rock-salt YN (Fm-3m); BEEF-vdW; volume: 14.8 A^3/atom [experiment: volume = 14.50 Å³/atom (diffraction)]
tetragonal Hf3Ge2 (P4/mbm); optB88-vdW; volume: 18.8 A^3/atom
antimonselite (Sb2Se3); HSE06+D3; volume: 25.6 A^3/atom [experiment: volume = 26.92 Å³/atom (diffraction)]
hexagonal LaBr3 (P63/m); SCAN; volume: 31.6 A^3/atom [experiment: volume = 30.98 Å³/atom (diffraction)]
hexagonal Laves phase GdRu2; rev-vdW-DF2; volume: 17.7 A^3/atom
cotunnite-type SrH2 (Pnma); rVV10; volume: 14.8 A^3/atom [experiment: volume = 14.93 Å³/atom (293 K, diffraction)]
HfAu3 (Pmmn); rev-vdW-DF2; volume: 18.0 A^3/atom
hexagonal BaMnO3 (P63mc); BEEF-vdW; volume: 14.1 A^3/atom [experiment: BaMnO3 (P63/mmc): volume = 13.54 Å³/atom (diffraction)]
Sr2CdGe2OS6 (P-421m); DFT-LDA; volume: 22.7 A^3/atom
rock-salt MgS (Fm-3m); r2SCAN+D3; volume: 17.3 A^3/atom [experiment: volume = 17.61 Å³/atom (diffraction)]
Cr3Si-type Mo3Si; rev-vdW-DF2; volume: 14.6 A^3/atom [experiment: volume = 14.58 Å³/atom (diffraction)]
cubic IrSb3 (Im-3); vdW-DF-cx; volume: 25.1 A^3/atom [experiment: volume = 24.76 Å³/atom (diffraction)]
skutterudite CoAs3 (Im-3); r2SCAN+rVV10; volume: 17.1 A^3/atom [experiment: volume = 17.20 Å³/atom (diffraction)]
δ-MoN (P63mc); B3LYP; volume: 10.2 A^3/atom [experiment: volume = 10.01 Å³/atom (diffraction)]
Cu3SbSe4 (I-42m); HSEsol; volume: 22.0 A^3/atom [experiment: volume = 22.59 Å³/atom (diffraction)]
hexagonal Sc5Pb3 (P63/mcm); vdW-DF-cx; volume: 23.6 A^3/atom [experiment: volume = 23.90 Å³/atom (diffraction)]